DFT results

PET-OMat-S (machine-learned potential) predicts that MgPb₂SnSe₂S₂ (space group P2₁/m) has a formation energy of -0.68 eV/atom. DFT (r2SCAN) predicts that a (112̄0)-oriented CaZnPH surface (space group R3̄m) (6.0 Å thick film) has a surface energy of 0.85 J/m2. hybrid DFT (HSE06) gives Ba₃Sr₃Mg₂ (space group Immm) a density of states within about 0.2 eV of the Fermi level of 0.926 states/eV per atom. DFT (r2SCAN) gives a substitutional zirconium impurity at the tantalum site (Zr(Ta)) (site 1 of 2) in Ta₃Nb₄ (space group I4/mmm) (site fraction 1/15) a substitution energy of 0.41 eV. r2SCAN+rVV10 gives neutral antisite tantalum on the gallium sublattice (Ta(Ga)) in GaTaO₄ (space group Pnc2) (supercell size: 24 atoms) a calculated widest gap near the Fermi level of 2.883 eV and a calculated gap between filled and empty levels of 0.652 eV. Experimentally, undoped GaTaO4 (P2/c) has a band gap of 4.61 eV (powder, diffuse reflectance). DFT-PBEsol gives Ba4Sr8MgIn3 (space group I4mm) a volume of 44.4 Å³/atom. hybrid DFT (HSE06) gives a substitutional silicon impurity at the arsenic site (Si(As)) in Ni₅GaAs (space group P4/mmm) (site fraction 1/4) a density of states within about 0.4 eV of the Fermi level of 0.261 states/eV per atom. DFT-PBEsol gives a (010)-oriented Ag₂SiTe₃ surface (space group Cc) (13.3 Å thick film) an ionization energy of 5.18 eV. hybrid DFT (HSE06) gives VWAl (space group P3m1) a calculated band gap of 0.00 eV. DFT-PBEsol predicts that a (112̄0)-oriented Mg₂Sc₂Pt₃ surface (space group R3̄m) (9.1 Å thick film) has a work function of 3.79 eV. DFT (r2SCAN) gives neutral antisite niobium on the iridium sublattice (Nb(Ir)) in Nb₈Ir (space group Fmmm) (Nb-rich environment, 36 atoms per supercell) a formation energy of -0.18 eV. WC gives the (100) surface of Sr3AsBi (space group Pmmn) (9.6 Å film) an ionization energy of 3.90 eV. DFT-PBEsol gives a neutral gallium-site vacancy (V(Ga)) (site 2 of 3) in InGa₅As₆ (space group P4̄m2) (supercell size: 24 atoms) a mean outward shift of the defect site's first shell of neighbours of -0.200 Å and a largest shift of a host atom of 0.277 Å. DFT-PBEsol predicts that Ti₃B₃N (space group Cmcm) has a formation energy of -1.30 eV/atom. HISS gives CuAsTe₃ (space group P2₁) (remark: doubtful) a calculated widest gap near the Fermi level of 1.081 eV and a calculated gap between filled and empty levels of 1.081 eV. r2SCAN+SOC predicts that a (101̄0)-oriented La₂Pd₆Sn surface (space group P3̄m1) (9.9 Å thick film) has a calculated band gap of 0.00 eV. PBEsol+DMFT gives Hf₄Zr₄MoW₃Ir₄ (space group P4̄3m) a largest lasting moment of a d shell in the paramagnet of 0.204 μB, a largest instantaneous moment of a d shell of 1.692 μB and a mass enhancement of the quasiparticles of 1.020. DFT-PBEsol gives the (010) surface of Pt4Pd3 (space group Immm) (3.9 Å film) a work function of 5.58 eV. hybrid DFT (HSE06) gives a substitutional lead impurity at the aluminum site (Pb(Al)) (site 4 of 4) in Mo₃Al₈ (space group C2/m) (site fraction 1/24) a substitution energy of 3.37 eV. PBEsol+DMFT gives Ta₃Rh (space group Pm3̄n) a largest lasting moment of a d shell in the paramagnet of 0.025 μB, a largest instantaneous moment of a d shell of 1.296 μB and a mass enhancement of the quasiparticles of 1.024. DFT (r2SCAN) predicts that a substitutional cadmium impurity at the indium site (Cd(In)) in Bi₃InSe₆ (space group Cmc2₁) (site fraction 1/4) has a substitution energy of 1.04 eV. DFT-PBEsol predicts that WRuB4 (space group P-6m2) has a bulk modulus of 318 GPa. BEEF-vdW predicts that neutral nitrogen in an interstitial position (Nᵢ) in VNi₂Ga (space group P6₃/mmc) (relative to the pure elements, supercell of 32 atoms) (remark: doubtful: it includes the strain energy of another functional's geometry) has a formation energy of 0.05 eV. DFT-PBEsol gives FrCrSe₂ (space group R3̄m) (remark: doubtful) a mean electron effective mass of 0.29 m_e. DFT-PBEsol gives a substitutional tin impurity at the nickel site (Sn(Ni)) in D019 Ni₃In (site fraction 1/18) a density of states within about 0.4 eV of the Fermi level of 0.971 states/eV per atom and a largest spin moment on one atom of 0.000 μB. DFT-PBEsol gives Ti₈AlS₉ (space group Cc) (intermediate pair) (remark: doubtful: the cell, or its vacuum, may be too small for this result) an interaction energy of the pair (negative for attraction) of 0.072 eV. DFT (r2SCAN) gives Nb₂Ni (space group P4/nmm) a volume of 15.5 Å³/atom. PET-MAD-S 1.6 (machine-learned potential) gives B₄AlSb₂PAs₂ (space group Imm2) a formation energy of 0.07 eV/atom. DFT (r2SCAN) gives a neutral platinum-site vacancy (V(Pt)) in beta-PtO₂ (space group Pnnm) (supercell size: 24 atoms) a net spin moment of the cell of 4 μB and a largest spin moment on one atom of 0.338 μB. DFT-PBEsol predicts that neutral antisite bismuth on the palladium sublattice (Bi(Pd)) (site 3 of 5) in Pd₁₂Zn₃Bi (space group P4/mmm) (supercell size: 32 atoms) has a density of states within about 0.4 eV of the Fermi level of 0.637 states/eV per atom. DFT (LDA) gives Ag6SbAsO8 (space group P23) a calculated band gap of 0.00 eV. HISS predicts that a substitutional germanium impurity at the silicon site (Ge(Si)) in MgRuRhSi (space group F4̄3m) (site fraction 1/8) has a density of states within about 0.4 eV of the Fermi level of 0.200 states/eV per atom.